Calculated properties

Formula & Space group & Case & Method & Remark & Enthalpy of formation [eV/atom] & measured \\
\hline
ZrPtSi2 & Pmn21 & - & PET-OMat-S (machine-learned potential) & - & -0.71 & - \\
rhombohedral LaNi$_3$B$_4$O$_{12}$ & R32 & - & revTPSS & doubtful: it includes the strain energy of another functional's geometry & -1.83 & - \\
tetragonal GeBi$_2$Te$_4$ & I-4m2 & - & rev-vdW-DF2 & doubtful: it includes the strain energy of another functional's geometry & -0.06 & GeBi2Te4 (R-3m): formation enthalpy -149.8 kJ/mol (298 K, EMF) \\
orthorhombic K$_2$AgVTe$_4$ (potassium silver vanadium telluride) & Fddd & - & PET-OMat-S+D3(BJ) (machine-learned potential) & - & -0.52 & - \\
trigonal La$_2$YScO$_6$ (lanthanum yttrium scandium oxide) & P3m1 & - & SCAN & - & -3.76 & - \\
trigonal CoNi$_2$Si$_6$ (cobalt nickel silicide) & P-3m1 & - & WC & doubtful: it includes the strain energy of another functional's geometry & -0.49 & - \\
orthorhombic Sn$_2$TeSe & Pmc2$_1$ & - & rVV10 & - & -0.36 & - \\
rhombohedral intermetallic Pd$_4$Al$_3$Ga & R3 & - & PET-MAD-S 1.6 (machine-learned potential) & - & -0.87 & - \\
Mg7FeGe4O16 & P-1 & - & PBE+U & - & -2.62 & - \\
Cd2Zn2STe3 & Cm & - & PET-OMAD-S (machine-learned potential) & - & -0.43 & - \\
hexagonal Sc$_2$InAlO$_6$ (scandium indium aluminum oxide) & P-6m2 & - & revTPSS & doubtful: it includes the strain energy of another functional's geometry & -2.82 & - \\
ZrSiC2 & R3m & - & DFT-LDA & - & 0.05 & - \\
orthorhombic antimony trioxide (Sb$_2$O$_3$) & Pccn & - & PBE+D3(BJ) & doubtful: it includes the strain energy of another functional's geometry & -1.20 & formation enthalpy -1417 kJ/mol for Sb4O6 (orthorhombic, single crystal, 298 K) \\
orthorhombic intermetallic RuCoPtAg & Pmmm & - & r2SCAN meta-GGA & doubtful: it includes the strain energy of another functional's geometry & 0.32 & - \\
trigonal CdGa$_2$SnO$_6$ (cadmium gallium tin oxide) & P-3m1 & - & rev-vdW-DF2 & - & -1.67 & - \\
monoclinic Ga$_2$Al$_2$N$_3$P & Pm & - & DFT-LDA & - & -0.86 & - \\
rhombohedral BaHfO$_2$ (barium hafnium oxide) & R3m & - & GGA-PBE & doubtful: it includes the strain energy of another functional's geometry & -2.32 & - \\
tetragonal Ca$_2$PbSnF$_8$ (calcium lead tin fluoride) & P4mm & - & PBE+D3(BJ) & - & -3.00 & - \\
orthorhombic BaCaHfZrO$_6$ & Pmmm & - & BLYP & doubtful: it includes the strain energy of another functional's geometry & -3.48 & - \\
cubic intermetallic Lu$_4$NiCd & F-43m & - & GGA-PBE & - & -0.33 & - \\
MnP-type platinum silicide & - & - & PET-OMat-S (machine-learned potential) & - & -0.67 & formation enthalpy -120 kJ/mol, or -0.62 eV/atom (298.15 K) \\
monoclinic IrNi$_7$Si$_8$ (iridium nickel silicide) & Cm & - & PET-OMat-S (machine-learned potential) & - & -0.51 & - \\
wurtzite indium phosphide & P6$_3$mc & - & r2SCAN meta-GGA & doubtful: it includes the strain energy of another functional's geometry & -0.38 & InP (sphalerite, F-43m): formation enthalpy -22 kcal/mol (298 K) \\
MgHgCl4 & - & sheet & SCAN & doubtful: it includes the strain energy of another functional's geometry & -1.39 & - \\